First-principles data

[SevenNet-l3i5 (machine-learned potential)] In2GaAl3N6 (P31m): elastic stiffness coefficient c44 = 70.19 GPa, polycrystalline Poisson's ratio ν (Hill average) = 0.288, empirical-model Hv = 12.04 GPa, longitudinal wave velocity of the polycrystalline aggregate = 7.216 km s⁻¹, polycrystalline transverse sound velocity = 3.939 km s⁻¹, Debye temperature (elastic) = 563.5 K
[PBEsol] K2VBr3F (Immm) (remark: not the ground state): lowest optical-branch frequency at the BZ center (negative for an imaginary mode) = 45.77 1/cm
[HSEsol] TiCr2 (Fd-3m), under biaxial strain of -1.5% in the (001) plane (remark: without LO-TO splitting): highest phonon wavenumber at q = 0 (without LO–TO splitting) = 435 1/cm
[HSE06] IrSn2 (I4/mcm): density of states within about 0.2 eV of the Fermi energy = 0.232 states/eV per atom
[r2SCAN+rVV10] Ir3In (I4/mmm): average volume per atom = 15 A^3/atom
[HSE06] TlMgScCl6 (P312): calculated band-gap energy = 4.9 eV
[PET-MAD-S 1.6 (machine-learned potential)] Hf2TaTiN2 (Amm2): lowest optical-branch frequency at the BZ center (negative for an imaginary mode) = -27.47 1/cm
[r2SCAN] Rb3NaCuI5 (Imm2): formation enthalpy = -1.4 eV per atom
[AM05] tI16-B2CO, under an applied pressure of 10 GPa: direction-averaged optical dielectric constant = 5.090, long-wavelength index of refraction (isotropic average) = 2.256, optical anisotropy Δn (ne − no) = 0.018
[GW (G0W0 from HSE06)] AgGaGeSe4 (I-4): calculated band-gap energy = 2.6 eV [observed: Ag0.5Ga0.5Ge0.5Se2 (alloy, I-42d): band gap 1.85 eV (optical absorption)]
[r2SCAN] In2Ga3P3O3 (Pmm2): average electron effective mass = 0.20 m_0
[PBEsol] CdLaYAl (F-43m): formation enthalpy = -0.4 eV per atom
[PBEsol] BaSi2 (C2/m): density of states within about 0.2 eV of the Fermi energy = 0.371 states/eV per atom, total energy with respect to the P-3m1 structure = 55.65 meV atom⁻¹
[LDA] SO2 (Aea2): calculated band-gap energy = 2.0 eV
[HSE06] HfTaPd10 (C2/m): average volume per atom = 15 A^3/atom
[SCAN] Rh5Au4 (I4/mmm): density of states within about 0.4 eV of the Fermi energy = 1.440 states/eV per atom
[HSE06] Lu2YAlO6 (R-3): calculated band-gap energy = 5.6 eV
[PET-MAD-S 1.6 (machine-learned potential)] ordered CuAlS1.5Te0.5 (C2), under biaxial strain of +0.75% in the (100) plane: ΔE vs. the undeformed cell = 0.568 meV atom⁻¹, avg. in-plane stress (+ = tension) = 0.590 GPa
[LDA] Be4SO3 (P-43m) (remark: doubtful: it includes the strain energy of another functional's geometry): energy of mixing ΔE_mix (reference states: BeS and BeO, both in space group F-43m) = 265.8 meV atom⁻¹
[PBE0] ordered In0.25Ga0.25Al0.5P (Cm): calculated band-gap energy = 2.9 eV
[HSE06] ordered GaMo0.5W0.5O4F (P-4m2), uniaxial [100] strain of +1.6%: lowest optical-branch frequency at the BZ center (negative for an imaginary mode) = 17.45 1/cm
[HSE06] half-Heusler NbIrGe (F-43m): average electron effective mass = 0.26 m_0
[PET-OMat-S (machine-learned potential)] LiAlS2 (I-42d): lowest optical-branch frequency at the BZ center (negative for an imaginary mode) = 134.2 1/cm
[WC] CaO2 (C2/c), +2% uniaxial strain along [010]: ΔE vs. the undeformed cell = 1.898 meV atom⁻¹, axial stress under uniaxial loading (tensile positive) = 2.543 GPa
[rVV10] ordered As2Se0.5S0.5 (P-1): polycrystalline shear modulus in the Voigt-Reuss-Hill approximation = 13.42 GPa, Young's modulus (Voigt–Reuss–Hill average) = 33.89 GPa, polycrystalline Poisson's ratio ν (Hill average) = 0.263
[Stillinger-Weber (force field)] ordered CdS0.2Se0.4Te0.4 (R3m) (remark: without LO-TO splitting): highest phonon wavenumber at q = 0 (without LO–TO splitting) = 345 1/cm
[PBEsol] Ta2VCN2 (Cm): polycrystalline transverse sound velocity = 4.157 km s⁻¹, Debye temperature (elastic) = 633.9 K
[PBEsol] TiPdNiGa (F-43m), on the lattice of TiPdNiAl: lowest optical-branch frequency at the BZ center (negative for an imaginary mode) = 75.32 1/cm
[TM] CaMo2O5 (P21/m), +1.5% biaxial strain in the (100) plane: density of states within about 0.4 eV of the Fermi energy = 0.432 states/eV per atom
[rVV10] Pt3SeS5 (P3m1) (remark: without LO-TO splitting): highest phonon wavenumber at q = 0 (without LO–TO splitting) = 318 1/cm
[r2SCAN] Ti2N2O (I4/mmm) (remark: doubtful: two programs disagree under PBEsol): coefficient of linear expansion at 300 K averaged over the three principal axes = 1.573 ppm/K
[PBEsol] Na2Mg2Si2O7 (P-31m): average electron effective mass = 0.42 m_0